DFT results

| formula | space group | case | method | remark | result | measured |
|---|---|---|---|---|---|---|
| 1T-palladium ditelluride(10-10) slab | - | thickness t = 10.6 Å | PBE | - | E_surf 0.32 J m-2 | - |
| CdMg2O3(110) slab | I4/mmm | thickness t = 8.9 Å | PBE | doubtful: it includes the strain energy of another functional's geometry | E_surf 0.41 J m-2 | - |
| β-gallium(III) oxide(100) slab | - | thickness t = 11.9 Å | HSE06@PBE | - | E_vac − E_CBM 4.44 eV | electron affinity 4 eV (single crystal, (100) face, photoemission spectroscopy) |
| HfN4Ti2Zr | C2/m | - | MACE-MPA-0 (machine-learned potential) | - | bulk modulus K 252 GPa | - |
| Ta2O5 (tantala) | Pmmn | (010) surface plane, thickness t = 13.1 Å | PW91 | - | E_vac − E_VBM 5.38 eV | - |
| Ba6GeO10Si | I-42m | - | rigid-ion Morse (force field) | - | polycrystalline transverse sound velocity 2.478 km s⁻¹; ΘD (elastic) 316.8 K | - |
| C3Si5 | P-43m | neutral carbon interstitial, supercell size: 32 atoms | AM05 | - | cell spin magnetic moment 2 μB; highest spin magnetic moment among all atomic sites 0.227 μB | - |
| tetragonal silver(I,III) oxide | - | neutral silver-site vacancy (2-fold site), supercell size: 32 atoms | PBEsol | - | average nearest-neighbor outward relaxation at the defect site 0.276 angstrom; maximum host-atom displacement Δr_max 0.290 angstrom | - |
| HfSnZr2S8 | P2/m | - | rev-vdW-DF2 | - | E_mix (ref. HfZrS4 and SnZrS4, both P2/m) 16.72 meV/atom | - |
| Na2Cu2TeO6 | C2/m | - | r2SCAN | - | highest spin magnetic moment among all atomic sites 0.650 μB | - |
| Al6Ni(11-20) slab | R-3m | thickness t = 7.0 Å | EAM (force field) | - | E_surf 1.15 J m-2 | - |
| Ti2GaSeS2 | C2 | (100) surface, 10.6 Å film | PBE | doubtful: it includes the strain energy of another functional's geometry | E_surf 0.14 J m-2 | - |